Calculated properties

crystal & symmetry & case & method & remark & result & experiment \\
\hline
rhombohedral K$_3$Li$_3$PAs & No. 160 & +0.8% biaxial strain in the (0001) plane & PBEsol & - & strain normal to the (0001) plane -0.480 % & - \\
Sn & Imma & -4.5% biaxial strain in the (001) plane & PET-OMAD-S (machine-learned potential) & doubtful & energy relative to the unstrained cell 42.86 meV/atom; mean in-plane stress, positive in tension -5.899 GPa & - \\
Rb4AgFeF8 & C2/m & - & PBEsol & not the ground state & formation energy -2.32 eV/atom & - \\
Cs2MnFeS4 & Imm2 & -3% biaxial strain in the (001) plane & PBE & not the ground state & net magnetic moment 0.54 μB/atom & - \\
chalcopyrite MgSiP2 & I-42d & +0.8% uniaxial strain along [001] & SCAN & - & volume 20.7 Å³/atom & unstrained MgSiP2 (I-42d): volume 20.65 Å³/atom (diffraction) \\
triclinic CoAg$_4$ & No. 2 & - & PET-OMat-S (machine-learned potential) & - & formation energy 0.26 eV/atom & - \\
tetragonal NaBiS$_2$ (sodium bismuth sulfide) & No. 141 & +2.4% uniaxial strain along [100], other dimensions held & LDA & - & energy relative to the unstrained cell 5.547 meV/atom; uniaxial stress, positive in tension 3.321 GPa & - \\
monoclinic Sc$_5$N$_4$P & No. 12 & -1.5% uniaxial strain along [010], other dimensions held & LDA (VWN) & - & density of states within about 0.2 eV of the Fermi level 0.085 states/eV per atom & - \\
rhombohedral ordered Ga$_{0.5}$Al$_{0.5}$P & No. 160 & +3.6% biaxial strain in the (0001) plane, other dimensions held & PBEsol & - & lowest optical phonon at the zone centre (negative if imaginary) 94.87 cm⁻¹ & - \\
B2 CoGa & - & - & LDA & without LO-TO splitting & highest zone-center phonon frequency 249 cm-1 & - \\
rhombohedral EuOs$_{12}$C$_6$ & No. 166 & - & PBE+U & - & formation energy 0.68 eV/atom & - \\
tetragonal PbMnTi$_2$O$_6$ & No. 123 & - & PBE & - & largest spin moment on one atom 4.881 μB & - \\
trigonal HfSiC$_2$ & No. 156 & - & PBEsol & - & elastic constant C13 109.0 GPa; elastic constant C33 346.8 GPa; elastic constant C44 3.31 GPa; Poisson's ratio (Hill average) 0.406 & - \\
hexagonal TaC (tantalum monocarbide) & No. 187 & on the lattice of MoC & PBEsol & - & elastic constant C13 250.8 GPa; elastic constant C33 1048 GPa; elastic constant C44 134.7 GPa; Poisson's ratio (Hill average) 0.315; longitudinal speed of sound in a polycrystal 6.780 km/s; transverse speed of sound in a polycrystal 3.524 km/s & unstrained TaC (face centered cubic, Fm-3m): Poisson's ratio 0.24 \\
trigonal GaB$_5$N$_3$P$_3$ & No. 156 & at 4.5 GPa & r²SCAN+rVV10 & - & density of states within about 0.4 eV of the Fermi level 0.093 states/eV per atom & - \\
orthorhombic TaTiN$_2$ & No. 44 & +2% biaxial strain in the (010) plane & PBE & - & volume 10.8 Å³/atom & - \\
trigonal Pb$_3$S$_2$Se & No. 164 & - & PBEsol & - & shear modulus (Hill average) 32.06 GPa; Young's modulus (Hill average) 81.19 GPa; elastic constant C11 98.83 GPa; elastic constant C12 30.09 GPa; elastic constant C13 45.15 GPa & - \\
Li4CuAsF3 & P6/mmm & +2.25% uniaxial strain along [0001], other dimensions held & PET-OMat-S (machine-learned potential) & - & energy relative to the unstrained cell 1.859 meV/atom; uniaxial stress, positive in tension 1.926 GPa & - \\
AlBP$_2$ & - & 2D sheet & PBE & - & mean in-plane Young's modulus of the sheet 82.88 N/m & - \\
cubic perovskite cadmium zirconate & - & - & MACE-MPA-0 (machine-learned potential) & - & volume 14.3 Å³/atom & - \\
Ti$_2$CSn MAX phase & - & +1.6% biaxial strain in the (0001) plane & WC & - & calculated band gap 0.00 eV & - \\
rhombohedral Y$_2$Sc$_2$InN$_5$ & No. 160 & - & AM05 & - & formation energy -1.61 eV/atom & - \\
tetragonal ordered GaSb$_{0.25}$As$_{0.75}$ & No. 121 & - & PBE & - & density 5.138 g/cm³; mean distance to the nearest neighbour 2.517 Å; lattice constant a 5.872 Å; lattice constant c 11.72 Å; mean distance from the Sb site to its 4 nearest neighbours 2.648 Å & - \\
willemite-II Si3N4 & I-43d & +2% biaxial strain in the (001) plane & PBE & - & energy relative to the unstrained cell 8.800 meV/atom; mean in-plane stress, positive in tension 7.361 GPa & - \\